NaGaO2 (Pbca): theory against experiment

Volume. Calculations give 12.94 Å³/atom with r2SCAN. Experiment gives 13.04 Å³/atom (295 K, diffraction).